Calculated properties

formula; symmetry; case; functional; remark; result; lab value
W3MoSi8; Immm; (010) surface, 7.9 Å film; DFT-PBE; -; work function 4.5 eV; -
WHfN2O2; #7; -; DFT-PBEsol; -; θD from elastic constants 495.4 K; -
hafnium niobium vanadium oxide HfNb2VO8; #10; -; DFT-PBEsol; -; "ρ 6.554 g/cm³; nearest-neighbor distance averaged over all atoms 1.990 angstrom; cell length a 4.736 angstrom; lattice parameter b 3.056 angstrom; lattice parameter c 9.508 angstrom; conventional unit cell angle β 90.68 °"; -
Hf2CN; #166; P(C) center, 12.5% P-doped; DFT-PBEsol; -; "cell length a 3.253 angstrom; lattice parameter c 15.91 angstrom; average nearest-neighbor distance at the 6-coordinate dopant site 2.415 angstrom; relative variation of the volume per atom 2.602 %"; -
Sc2O3 (scandium oxide); #167; -; DFT (LDA); -; cell volume per atom 11 Å^3/atom; Sc2O3 (Ia-3): volume 11.92 Å³/atom (diffraction)
rutile tungsten dioxide(0 0 1) slab; -; d_slab = 5.3 Å; DFT-PBEsol; -; surface energy 1.5 J/m2; -
Pd2Si (palladium silicide); #225; Cu(Pd) center, on 1 of 16 sublattice sites; MACE-MPA-0 (machine-learned potential); -; substitution energy 1.1 eV; -
rock-salt scandium phosphide(1 1 0) slab; -; d_slab = 3.7 Å; DFT (LDA); -; calculated direct band gap 1.002 eV; bulk ScP (Fm-3m): band gap 1.1 eV
ordered In0.5Ga0.5Sb(0 1 0) slab; #8; d_slab = 8.7 Å; DFT-PBEsol; doubtful; electronic density of states near the Fermi level (within about 0.2 eV) 0.325 states/eV per atom; -
YHfNi4; F-43m; -; DFT-PBE; -; cell volume per atom 15 Å^3/atom; -
GaAlN2; R3m; Pb substituting for Ga, 1 in 7; DFT-PBE; -; "total spin magnetic moment of the cell 0.926 μ_B; highest spin magnetic moment among all atomic sites 0.171 μ_B"; -
ordered NiGe0.5Si0.5(1 0 0) slab; #31; d_slab = 10.1 Å; DFT (LDA); -; work function 4.7 eV; -
ZrHfSiGeO8; #82; -; r²SCAN+rVV10; doubtful: it includes the strain energy of another functional's geometry; energy relative to the composition-weighted average of HfZrGe2O8 and HfZrSi2O8 in their I-4 forms 4.897 meV/atom; -
InN (indium nitride); -; (10-10) thin film, ~12 Å thick, outermost In replaced by Al; DFT-PBEsol; -; ionization potential 5.3 eV; -
ZnSiSb2(11-20) slab; #160; d_slab = 6.4 Å; DFT-PBEsol; -; electronic density of states near the Fermi level (within about 0.2 eV) 0.556 states/eV per atom; -
TaTi3Si4; Pmmm; neutral Ta vacancy, 32-atom cell, from the pure elements; DFT-PBEsol; -; formation energy E_f 1.3 eV; -